wurtzite LiBr in P63mc
functional: GGA-PBEsol
lattice parameter a: 4.138 Å
c-axis lattice parameter: 6.609 Å
crystallographic density D_x: 2.943 g/cm^3
mean nearest-neighbour distance: 2.514 Å
shortest Br–neighbor distance in the first coordination shell: 2.514 Å
largest Br–ligand distance in the first coordination shell: 2.521 Å
observed: LiBr (Fm-3m): density 3464 kg/m³ (298 K)

chalcopyrite CdSiAs2
functional: r²SCAN
cell volume per atom: 24 Å^3/atom

PdZrF6 (palladium zirconium fluoride) in R-3, #148
functional: GGA-PBEsol
remark: doubtful: it relaxed to a cell whose proportions differ from the given one's by over 8%
density of states within about 0.2 eV of the Fermi energy: 0.927 states/eV per atom

Mg2GeO4 in I4/mmm, #139
functional: MACE-MPA-0 (machine-learned potential)
heat of formation: -2.1 eV atom⁻¹

8H-SiC in P63mc, -0.8% biaxial strain in the (11-20) plane
functional: GGA-PBEsol
cell volume per atom: 10 Å^3/atom
observed: unstrained SiC (8-layer polytype, P63mc): volume 10.34 Å³/atom (diffraction)

FeNi4 in I4/m
functional: r²SCAN
cell volume per atom: 11 Å^3/atom

AgRaSCl in P4/nmm, #129
functional: DFT-LDA
theoretical min. direct gap: 1.145 eV

C20H12N4S4 in C2/c, at 1 GPa
functional: DFT-LDA
cell volume per atom: 10 Å^3/atom
observed: C20H12N4S4 (C2/c) at ambient pressure: volume 11.37 Å³/atom (293 K, diffraction)